{"formula": "rhombohedral CMgN2", "sg": "R-3m", "xc": "revTPSS", "volume [Å3/atom]": 11.0}
{"formula": "orthorhombic CoFeNiPt", "sg": "Pmmm", "case": "+0.8% (001) biaxial strain", "xc": "PW91", "electronic DOS in a window of about ±0.2 eV centered on the Fermi energy [states/eV per atom]": 0.712, "mean Fermi velocity ⟨vF⟩ [10⁵ m/s]": 3.370, "DOS spin polarization near EF [%]": -49.98, "highest spin moment of any atom [μ_B]": 2.941, "E_strain [meV per atom]": 1.819, "mean in-plane stress (negative in compression) [GPa]": 2.801}
{"formula": "wurtzite AlAs", "sg": "P63mc", "case": "at the lattice parameters of GaAs", "xc": "GGA-PBEsol", "remark": "doubtful", "isotropic Poisson ratio (VRH)": 0.285, "observed": "unstrained AlAs (F-43m): Poisson's ratio = 0.27"}
{"formula": "tetragonal CuMg2O4Zn", "sg": "P4mm", "xc": "GGA-PBE", "volume [Å3/atom]": 9.8}
{"formula": "Hf3GeO8", "sg": "P-4m2", "case": "on the lattice of Hf3ZrO8", "xc": "GW (G0W0 from PBE)", "calculated band gap [eV]": 1.89}
{"formula": "rhombohedral AlGaIn2Sb4", "sg": "R3m", "xc": "DFT-LDA", "volume [Å3/atom]": 30.9}
{"formula": "rhombohedral BiLiO6Ti2", "sg": "R3", "case": "+2% (0001) biaxial strain", "xc": "r2SCAN+SOC", "volume [Å3/atom]": 11.9}
{"formula": "monoclinic As2Ga4PSb", "sg": "Cm", "xc": "GGA-PBEsol", "remark": "without LO-TO splitting", "highest phonon wavenumber at q = 0 (without LO–TO splitting) [cm⁻¹]": 345}
{"formula": "tetragonal Fe2PdRu", "sg": "P4/mmm", "case": "P = 2 GPa", "xc": "GGA-PBE", "remark": "doubtful", "electronic DOS in a window of about ±0.4 eV centered on the Fermi energy [states/eV per atom]": 1.252, "highest spin moment of any atom [μ_B]": 2.817}
{"formula": "hexagonal MoNi", "sg": "P-6m2", "xc": "EAM (force field)", "remark": "doubtful: the cell is unstable against strain in DFT", "elastic tensor component C11 [GPa]": 93.13, "elastic tensor component C12 [GPa]": 100.9, "elastic tensor component C13 [GPa]": 49.18, "elastic tensor component C33 [GPa]": 207.3, "elastic tensor component C44 [GPa]": 29.56}
{"formula": "WSSe", "sg": "P3m1", "xc": "rev-vdW-DF2", "volume [Å3/atom]": 19.2}
{"formula": "monoclinic F9Fe2Sr2", "sg": "P21", "xc": "PBE+U", "ΔEf [eV/atom]": -3.36}
{"formula": "monoclinic S3Se2Sn4Te3", "sg": "Pm", "case": "-1.2% [010] uniaxial strain", "xc": "PBE+D3(BJ)", "longest Te bond length in the first coordination shell [Å]": 2.944, "mean ε_trans [%]": 0.393}
{"formula": "CdZnSSe", "sg": "P3m1", "xc": "LAK", "ΔEf [eV/atom]": -0.88}
{"formula": "rhombohedral B6Ba2CoO12", "sg": "R-3", "xc": "rev-vdW-DF2", "net magnetization [μB per atom]": 0.14}
{"formula": "51R-SiC", "sg": "R3m", "xc": "GGA-PBEsol", "volume [Å3/atom]": 10.4, "observed": "volume = 10.34 Å³/atom (51-layer polytype, diffraction)"}